| Formula | Space group | Case | Functional | Remark | Result | expt. |
|---|---|---|---|---|---|---|
| Zr₃Bi₂Te | Cmcm, no. 63 | (010) slab | r2SCAN | - | work function φ 3.93 eV | - |
| Bi₂Ge₂O₇ | C2/m, no. 12 | - | HSE06 | - | minimum direct CB1–CB2 splitting near the CBM (HSE06, up to 5 eV) 1.55 eV | - |
| Sc₆In₂O | Fm3̄m, no. 225 | - | r2SCAN | - | compression modulus 82 GPa | - |
| Ni5SiB | P4/nbm | - | r2SCAN | - | compression modulus 238 GPa | - |
| Cs2TiW3O12 | R-3m | - | r2SCAN | - | mass per unit volume 6.48 g/cm^3; E_hull (compound itself excluded from the hull) -9 meV/atom; cohesive energy Ec 6.12 eV atom⁻¹ | - |
| Sr₂CuAl₇ | P4̄m2, no. 115 | - | r2SCAN | - | E_form of the lowest-energy stoichiometric antisite pair -0.52 eV | - |
| Ni₅Ge₃ | C2/c, no. 15 | (001) slab, sites: 2 | the study of adsorption in the RPA (on RPBE's orbitals and structures) | - | RPA site-preference energy of CO (top minus best other site) -0.05 eV | - |
| Tl2(SeO3)3 | P21/c | - | r2SCAN | - | enthalpy of formation -0.81 eV atom⁻¹ | - |
| Ag₂Ga₂TeSe₃ | C2, no. 5 | - | r2SCAN | - | shear modulus of elasticity 17 GPa; Young's modulus E 47 GPa | - |
| Sr5Ga6O14 | P21/c | - | HSE06 | - | atomic volume 14.6 Å3/atom | - |
| Mn₄Al₃B₂ | Cmmm, no. 65 | elements: metals | r2SCAN | - | E_form of the lowest-energy stoichiometric antisite pair 1.34 eV | - |
| L-antimony(III) oxyfluoride | - | - | HSE06 | - | calculated direct band gap 4.59 eV; calculated band gap with SOC 4.24 eV | - |
| NaBiS₂ (sodium bismuth sulfide) | I4₁/amd, no. 141 | - | r2SCAN | - | calculated bandgap energy 1.04 eV | NaBiS2 (alloy, Fm-3m): band gap = 1.4 eV (nanostructure, optical absorption) |
| MgGa2SiN4 | Pmn21 | (210) surface | HSE06, as a correction to r2SCAN | - | HSE06-calculated ionization energy (IE) 6.60 eV; HSE06 electron affinity 2.16 eV | - |
| Tl₂Ti₃Sn(PO₄)₆ | R3, no. 146 | - | HSE06 | - | atomic volume 13.3 Å3/atom | - |
| Li7Mg6 | R-3m | (10-113) surface | r2SCAN | on (1 0 −1 13), next to Li | Ea(H₂(g) dissociative adsorption, r2SCAN) 0.317 eV; DFT-r2SCAN transition-state energy for bond cleavage in H₂ 0.32 eV | - |